r2SCAN meta-GGA run on Fr2AgAuCl6 [I4/mmm], (100) surface, 10.9 Å film finished: EA = 5.24 eV
WC run on Rh2Ge, (100) film, about 11 Å thick finished: average DOS within approximately ±0.2 eV of the Fermi level = 0.884 states/eV per atom
HSE06 hybrid DFT run on (010)-oriented CaLaAgTe₃ surface [P2₁/m, monoclinic], 8.7 Å film finished: EA = 3.50 eV
optB86b-vdW run on Au₃Cu₅Sn₈ [P3̄m1, trigonal], neutral copper antisite on the gold site (CuAu) (site 1 of 2), 48-atom cell finished: average DOS within approximately ±0.4 eV of the Fermi level = 0.353 states/eV per atom
r2SCAN meta-GGA run on Sr3CaGe2O8 [Amm2] finished: effective mass of electrons = 0.42 m₀
DFT (PBEsol) run on (100)-oriented RuRh₃ surface [I4/mmm, tetragonal], 3.8 Å film finished: specific surface energy = 2.95 J/m^2
HSE06 hybrid DFT run on Ti3CN2 [P4/nmm], (100) surface, 9.0 Å film (remark: doubtful: it includes the strain energy of another functional's geometry) finished: specific surface energy = 3.29 J/m^2
DFT (PBEsol) run on CaF2 [Fm-3m] finished: lattice parameter a = 5.421 Å; vs measured: a = 5.464 Å (cubic)
DFT (PBEsol) run on (112̄0)-oriented Ca₂LaBiO₆ surface [R3̄, rhombohedral], 9.0 Å film finished: specific surface energy = 0.93 J/m^2
HSE06+D3(BJ) run on MoVSe₄ [P3̄m1, trigonal], bismuth atom occupying a vanadium lattice site (Bi_V), 1 in 6 finished: total spin moment per cell = 5.234 μB, max. atomic spin moment ms = 1.372 μB
r2SCAN meta-GGA run on AgAlS2 [P3m1], Pt substituting for Al, 1 in 9 finished: total spin moment per cell = 1 μB, max. atomic spin moment ms = 0.410 μB
rMS-RPBEl run on Hf₅Bi₄ [I4/m, tetragonal], neutral vacant hafnium site (VHf) (13-fold site), 27-atom cell finished: average DOS within approximately ±0.4 eV of the Fermi level = 0.868 states/eV per atom
DFT-LDA run on alpha-manganese sulfate finished: magnetization M = 0.83 μB per atom
r²SCAN+D3(BJ) run on Hf₃Ti₂S₅Se₅ [Cm, monoclinic], free-standing 2D crystal, 1 layer finished: formation energy from the elements = -1.51 eV/atom
HSE06 hybrid DFT run on CsBiO₂ [C2/c, monoclinic], neutral vacant bismuth site (VBi), 32-atom cell, from the pure elements finished: defect formation enthalpy ΔHf = 4.48 eV
DFT-LDA run on Be₆SeS₅ [P31m, trigonal] finished: hole effective mass mh* harmonically averaged over directions = 0.732 m₀, mixing enthalpy with respect to P3̄m1 BeSe and P3̄m1 BeS = 2.603 meV/atom
SevenNet-0 (machine-learned potential) run on Ba₂Sr₃Pd [Immm, orthorhombic] finished: K0 = 11 GPa
HSE06 hybrid DFT run on PdGaAl [I4mm, tetragonal], tin atom occupying a gallium lattice site (SnGa), 1 in 9 finished: substitution energy E_sub = 0.96 eV
r2SCAN meta-GGA run on VCoSi [R-3m] (remark: doubtful: the gap is so narrow that the bands may be inverted) finished: effective mass of electrons = 4.36 m₀
SG4 run on Sn₂Ge₃ [C2/m, monoclinic], neutral lithium interstitial (Liᵢ), 30-atom cell finished: average DOS within approximately ±0.4 eV of the Fermi level = 0.227 states/eV per atom
DFT (PBEsol) run on (101)-oriented Ti₅MoRu₄ surface [P4/mmm, tetragonal], 12.0 Å film finished: workfunction = 3.80 eV
HSE06 hybrid DFT run on Ga2Al3N5 [I4/mmm] finished: calculated band gap = 3.45 eV; vs measured: Al0.6Ga0.4N (alloy, wurtzite, P63mc): band gap = 4.72 eV (film, 295 K, optical transmission)
HSE06 hybrid DFT run on Ca2ZrO4 [Pbam] finished: calculated band gap = 5.51 eV
OFR2 run on hexagonal tungsten carbide, indium atom occupying a tungsten lattice site (InW), 1 in 18 finished: average DOS within approximately ±0.4 eV of the Fermi level = 0.231 states/eV per atom